Simulation summary

- LaSiC6 in Pmmn: r²SCAN+D4 enthalpy of formation -0.19 eV per atom
- ZrOs2Si2 in Pbca, no. 61: r2SCAN volume 15.1 Å3/atom
- Y4PoTe5 in Pmc21, no. 26: r²SCAN+rVV10 crystallographic density Dx 6.54 g/cm^3, signed distance to the hull of all other phases (positive above) 28 meV/atom, atomisation energy per atom 4.84 eV per atom
- Al4RhF15 in R32, no. 155: r2SCAN crystallographic density Dx 3.79 g/cm^3, signed distance to the hull of all other phases (positive above) 12 meV/atom, atomisation energy per atom 5.10 eV per atom
- Li2SrGeS4 in I-42m, no. 121: HSE06 volume 21.0 Å3/atom; vs measured: volume 20.73 Å³/atom (293 K, diffraction)
- Cs2RbLaF6 in P21/c, no. 14: r2SCAN volume 24.0 Å3/atom
- Sc3ZrC2NH2 in R3m, no. 160: r2SCAN bulk elastic modulus 157 GPa
- SrSnF6 in R-3, no. 148: DD-RSH-CAM with spin-orbit coupling calculated excess of the smallest direct bandgap over the fundamental bandgap at the DD-RSH-CAM level 0.04 eV
- Ba2Cd2As2S in R-3m: HSE06 calculated electronic band gap 1.37 eV
- LiFeSiO4 in Pnma, no. 62: HSE06 magnetic moment 0.00 μ_B/atom
- KMn2Fe8GaAs4 in P2/m, no. 10: r2SCAN magnetic moment 1.78 μ_B/atom
- TlBa2NbO6 in R-3, no. 148: HSE06 enthalpy of formation -2.41 eV per atom
- In2W3O12 in P213: r2SCAN volume 19.9 Å3/atom; vs measured: In2W3O12 (Pbcn): volume 18.38 Å³/atom (diffraction)
- NaOH in P21/m, no. 11: r²SCAN+rVV10 enthalpy of formation -1.46 eV per atom; vs measured: NaOH (rhombic, Cmcm): formation enthalpy -425 kJ/mol, or -1.47 eV/atom (298 K)
- LiAlC in Pnma, (201) surface: r²SCAN+rVV10 surface formation energy 1.48 J/m^2
- Ba2CeTcO6 in Fm-3m: r²SCAN+U magnetic moment 0.00 μ_B/atom
- Ti2Co2GeTe in Pmc21, no. 26: r2SCAN crystallographic density Dx 7.80 g/cm^3, signed distance to the hull of all other phases (positive above) 218 meV/atom, atomisation energy per atom 4.57 eV per atom, total density of states (TDOS) at EF 0.25 per eV per atom
- BiMg2VO6 in Cmcm, no. 63: HSE06 calculated electronic band gap 4.69 eV
- Zr6AuSn2 in P-62m: r²SCAN+rVV10 magnetic moment 0.00 μ_B/atom
- Dy10TiSi9O34 in Cm, no. 8: r2SCAN crystallographic density Dx 5.72 g/cm^3, signed distance to the hull of all other phases (positive above) 38 meV/atom
- Sc2GeO5 in Cmcm, no. 63: r2SCAN crystallographic density Dx 4.15 g/cm^3, signed distance to the hull of all other phases (positive above) 74 meV/atom, atomisation energy per atom 6.28 eV per atom
- Ba2Ge3SiO10 in P21, no. 4: DD-r²SCANH with spin-orbit coupling lowest direct band-to-band transition energy minus band gap in DD-r2SCANH 0.00 eV
- Hf2Te3 in P3m1, no. 156: r²SCAN+D4 enthalpy of formation -0.82 eV per atom
- Ba2CuRuO6 in P63/mmc: r²SCANh largest site-resolved magnetic moment 1.42 μ_B, magnetization 0.00 T